Calculated properties

HSE06@PBE run on α-germanium selenide, sheet, 1 monolayer finished: computed smallest direct gap = 1.607 eV [experiment: GeSe (Pnma): smallest direct gap = 1.52 eV (nanostructure, 4 layers, diffuse reflectance)]